1. Li2UMo2O10 in P-1: GGA-PBEsol lattice constant a 5.470 angstrom, lattice parameter b 5.850 angstrom, lattice parameter c 8.207 angstrom; vs experiment: a = 5.346, b = 5.83, c = 8.265 Å (X-ray diffraction, on the paper's own axes)
2. HfTiSi4 in F222, orthorhombic: GGA-PBEsol lattice constant a 4.888 angstrom, lattice parameter b 8.361 angstrom, lattice parameter c 8.709 angstrom, crystal density 6.320 g/cm3, mean nearest-neighbour distance 2.578 angstrom, shortest nearest-neighbor distance 2.562 angstrom